DFT results

Formula  Space group  System  measured  Method  Remark  Result
Al₃Pd₂Pt  #123  -  -  SOGGA  -  electronic DOS in a window of about ±0.2 eV centered on the Fermi energy 0.324 states/eV per atom
Th2NAsO  P3m1  +1.5% biaxial strain in the (0001) plane  -  DFT (PBEsol)  -  frequency of the lowest Γ-point optical mode (negative values denote imaginary frequencies) 91.31 cm^-1
barium antimonate  #55  -  BaSb2O6 (P-31m): volume 15.59 Å³/atom (294 K, diffraction)  DFT (r2SCAN)  -  average volume per atom 13.7 Å3/atom
Ge₃O₄Sn  #1  biaxially strained by +2.25% in the (001) plane, cell otherwise fixed  -  r2SCAN+rVV10  without LO-TO splitting  highest Γ-point phonon frequency 584 cm^-1
Al₇Lu₂Mg  #115  -  -  DFT (PBEsol)  -  bulk modulus 72 GPa
scheelite-type strontium molybdate  #88  -  formation enthalpy -370 kcal/mol (298 K)  vdW-DF-cx  doubtful: it includes the strain energy of another functional's geometry  E_f -2.78 eV per atom
RbSrCaO6I  R3  at 10 GPa  -  PBEsol+D3(BJ)  -  average volume per atom 13.8 Å3/atom
D019 Ni₃Sn  -  -  -  DFT (r2SCAN)  without LO-TO splitting  highest Γ-point phonon frequency 270 cm^-1